At the optB86b-vdW level, AlPS4 [Cmcm] shows a calculated smallest direct gap of 1.59 eV.
According to Boltzmann equation in r2SCAN, CoP2 [#14] (temperature: 300) has an average lattice thermal conductivity at room temperature from the Boltzmann transport equation with r2SCAN of 57.19 W m-1 K-1 and a fractional contribution of intermode tunnelling to κ_ph at room temperature from the phonon Boltzmann equation in r2SCAN of 0.0 %.
At the HSE06 hybrid DFT level, WOCl3 [#44] shows a calculated electronic band gap of 1.4 eV.
At the r2SCAN meta-GGA level, antiperovskite Sc3InC [Pm-3m] shows an enthalpy of formation of -0.8 eV atom⁻¹.
According to r2SCAN+rVV10, PdBiAs [#198] has an enthalpy of formation of -0.3 eV atom⁻¹.
At the r2SCAN+rVV10 level, maricite-type AgMgVO4 shows a V/N of 12 Å3/atom.
At the r2SCAN+rVV10 level, Li8CuN3 [#191] shows a V/N of 11 Å3/atom.
According to r2SCAN meta-GGA, NaTi2N3 [#139] (remark: or more) has a largest principal value of the conduction-band effective mass tensor of 50 m0.
At the r2SCAN+rVV10 level, NH4Li2Be2F7 [#62] shows a calculated electronic band gap of 8.2 eV.
According to r2SCAN meta-GGA, CaRh3B2 [#191] has an enthalpy of formation of -0.7 eV atom⁻¹.
According to r2SCAN meta-GGA, Ba2WO3F4 [#9] has an enthalpy of formation of -3.5 eV atom⁻¹.
According to r2SCAN meta-GGA, SrPd2Al3 [#191] has a density ρ of 5.61 g cm⁻³, a decomposition energy ΔE_d (compound minus competing phases) of 43 meV per atom, a cohesive energy of 4.17 eV atom⁻¹ and a total DOS at the Fermi energy of 0.51 per eV per atom.
At the an independent-particle absorption spectrum (r2SCAN, shifted to HSE06's gap) level, InGa2Se3 [Cm] (gap: HSE06, wavelength: 589, thickness: 500) shows a calculated offset of the absorption edge above E_g of 0.23 eV, a refractive index at 589 nm of 2.88 and a Δn at 589 nm of 0.020.
According to r2SCAN meta-GGA, rhombohedral Cr2Se3 [#148] has an enthalpy of formation of -0.8 eV atom⁻¹. Experimentally, Cr2Se3 (phase not stated) has a formation enthalpy of -268 kJ/mol (derived from transport rate data, chemical transport rates).
At the r2SCAN, of the electrons alone level, LiZnInS2 [#160] shows an optical index n of 2.506 and a birefringence magnitude of 0.035.
According to r2SCAN+rVV10, RaCaGe [#129] has a total magnetic moment per atom of 0.0 μB/atom.
At the r2SCAN meta-GGA level, ordered NaZnAs0.5P0.5 [#59] shows a total magnetic moment per atom of 0.0 μB/atom.
At the r2SCAN meta-GGA level, LaOs4Sb12 [#204] shows a density ρ of 9.54 g cm⁻³, a decomposition energy ΔE_d (compound minus competing phases) of -32 meV per atom, a cohesive energy of 4.20 eV atom⁻¹ and a total DOS at the Fermi energy of 0.58 per eV per atom.
According to HSE06 hybrid DFT, tetragonal CsAuBr3 perovskite [#139] has a calculated electronic band gap of 0.7 eV. Experimentally, CsAuBr3 (I4/mmm) has a band gap of 1.6 eV (optical measurement).
At the r2SCAN meta-GGA level, CsGa3 [#119] shows a V/N of 26 Å3/atom. In the lab, it shows a volume of 26.96 Å³/atom (diffraction).
At the r2SCAN+D4 level, δ-AlO(OH) [#31] shows a V/N of 7 Å3/atom. In experiments on it, the volume is 7.05 Å³/atom (diffraction).
According to r2SCAN meta-GGA, Na2LiGaF6 [R3] has an enthalpy of formation of -3.0 eV atom⁻¹.
According to r2SCAN meta-GGA, Ga [Fm-3m] has a density ρ of 6.43 g cm⁻³, a cohesive energy of 2.69 eV atom⁻¹ and a total DOS at the Fermi energy of 0.379 per eV per atom. In experiments on Ga (Cmce), the density is 5.904 g/cm³ (near STP) and the cohesive energy is 277 kJ/mol, or 2.87 eV per atom (heat of sublimation).
At the r2SCAN+D4 level, rhombohedral BiI3 shows a total magnetic moment per atom of 0.0 μB/atom.
According to r2SCAN+U, LiNbO3-type FeGaO3 has an enthalpy of formation of -1.9 eV atom⁻¹.
At the r2SCAN meta-GGA level, YBiCu2S4 [P2/m] shows a density ρ of 5.37 g cm⁻³, a decomposition energy ΔE_d (compound minus competing phases) of 34 meV per atom and a cohesive energy of 4.20 eV atom⁻¹.
According to r2SCAN, for the best-conducting or the mean polarisation, TiPd7 [#225] has a lowest plasmon energy (best-conducting or mean polarization) of 8.24 eV.
At the r2SCAN+rVV10 level, RuPdP4 [#4] shows a density ρ of 5.97 g cm⁻³, a decomposition energy ΔE_d (compound minus competing phases) of 73 meV per atom and a cohesive energy of 4.75 eV atom⁻¹.
According to r2SCAN meta-GGA, CuIn3Ir2S8 [#44] (remark: without LO-TO splitting) has a highest-frequency Γ mode without LO–TO splitting of 392 1/cm.
At the DFT (PBEsol) level, Ni2CuAgSn4 [#164] shows a resistivity of a square wire of width 8 nm at room temperature of 16.4 uOhm cm.
According to r2SCAN+rVV10, SrSb2SeF [#12] has a density ρ of 5.63 g cm⁻³, a decomposition energy ΔE_d (compound minus competing phases) of 21 meV per atom, a cohesive energy of 4.00 eV atom⁻¹ and a total DOS at the Fermi energy of 0.01 per eV per atom.
At the HSE06 hybrid DFT level, GaAlO3 [#167] shows a V/N of 10 Å3/atom.